## La3Y5S8 (lanthanum yttrium sulfide) (space group R-3m), neutral hydrogen interstitial, calculated in a cell of 32 atoms
vdW-DF2 results
mean density of states in a window of roughly ±0.4 eV centred on EF: 0.494 states/eV per atom

## TiSi2C3 (space group Cm), neutral carbon vacancy defect (site 2 of 6), calculated in a cell of 48 atoms
HSE06 results
calculated largest spacing between adjacent energy levels near the Fermi level: 0.853 eV
calculated HOMO-LUMO energy gap ΔEHL: 0.853 eV
total spin moment per cell: 2 μB
highest spin magnetic moment among all atomic sites: 0.444 μB

## Rb2KRhCl6 (space group P-3m1), neutral H interstitial, 30-atom cell
r²SCAN results
total spin moment per cell: 1 μB
highest spin magnetic moment among all atomic sites: 0.749 μB

## CaOCl (space group C2/m), 2D sheet, 1L
HISS results
effective mass of electrons: 0.77 m0

## ZrTaCSn (space group P-3m1), O substituting for C (next to 6 Zr), 1 in 8
GGA-PBEsol results
mean density of states in a window of roughly ±0.4 eV centred on EF: 0.412 states/eV per atom

## Sc-Au-Ag-Ga compound ScAu2AgGa2 (space group P-3m1)
PET-OMAD-S (machine-learned potential) results
B0: 106 GPa

## BaIrSbO6 (space group P312), neutral H interstitial, 27-atom cell
ωB97X results
calculated HOMO-LUMO energy gap ΔEHL: 6.253 eV
total spin moment per cell: 5 μB
highest spin magnetic moment among all atomic sites: 1.324 μB

## NbMoS3Se (space group P1)
HSE06+D3(BJ) results
mean density of states in a window of roughly ±0.4 eV centred on EF: 0.383 states/eV per atom

## L12 Pt3In (space group Pm-3m)
rMS-RPBEl results
mean density of states in a window of roughly ±0.4 eV centred on EF: 0.677 states/eV per atom

## Na2Ti6O13 (sodium titanium oxide) (space group C2/m), neutral oxygen vacancy defect (site 2 of 7), calculated in a cell of 42 atoms
HSE06 results
remark: doubtful: the run may have ended in a false, metastable or unconverged electronic or spin state
calculated HOMO-LUMO energy gap ΔEHL: 0.000 eV

## KLiS (space group P4/nmm), (100) surface, 8.5 Å film
HISS results
calculated minimum direct band gap: 3.654 eV

## MnFe2ZnN (space group P4/mmm), Co substituting for Fe, 1 in 12
r²SCAN results
remark: doubtful
substitutional energy: 0.0 eV

## ordered GeSe0.5Te0.5 (space group P2_1/m), 2D sheet, 2L
HSE06 results
electron affinity: 3.7 eV

## MgP4 (magnesium phosphide) (space group P2_1/c)
GGA-PBEsol results
volume: 19 Å^3/atom
measured: volume 19.46 Å³/atom (diffraction)

## Sc2SbSe (space group P-6m2)
GGA-PBEsol results
B0: 77 GPa

## MnGeS4 (space group C2/m), sheet, 2 layers
r2SCAN+rVV10 results
energy of cleavage: 0.3 J/m^2